Simulation summary

r2SCAN gives Ca5Lu3Ni4 [Pmm2] a volume of 27 Å³ per atom. PBE predicts that cubic CoAlSi [F-43m] has a volume of 14 Å³ per atom. r2SCAN predicts that NaGa2 [P4/nmm] has a volume of 22 Å³ per atom. r2SCAN gives tetragonal Li2SrF4 [I422] a volume of 12 Å³ per atom. r2SCAN+rVV10 predicts that LaRh2Ge2 [I4/mmm] has a volume of 18 Å³ per atom. r2SCAN predicts that orthorhombic TlBi3O4Cl2 [Amm2] has a volume of 20 Å³ per atom. PBEsol predicts that trigonal Li6BaZn2 [P-3m1] has a volume of 22 Å³ per atom. r2SCAN+rVV10 predicts that LaZn2P2 [P-3m1] has a volume of 20 Å³ per atom. r2SCAN+rVV10 predicts that ZrRuBi [F-43m] has a volume of 22 Å³ per atom. r2SCAN gives tetragonal Pt4SnB2 [I4/mcm] a volume of 15 Å³ per atom. r2SCAN+D4 gives orthorhombic lanthanum sulfide iodide [Pmmn] a volume of 40 Å³ per atom. PBEsol gives rhombohedral KScSe2 [R-3m] a volume of 25 Å³ per atom. Experiment gives CaSi (Cmcm) a volume of 24.22 Å³/atom (diffraction). PBE predicts that CrB-type calcium monosilicide has a volume of 24 Å³ per atom. r2SCAN+rVV10 gives monoclinic PtBrCl2 [C2/m] a volume of 24 Å³ per atom. When LaOI (P4/nmm) is measured, the volume is 26.12 Å³/atom (diffraction). r2SCAN+D4 gives tetragonal lanthanum oxyiodide [P4/nmm] a volume of 27 Å³ per atom. r2SCAN gives tetragonal NaBrCl4 [I4/mcm] a volume of 26 Å³ per atom.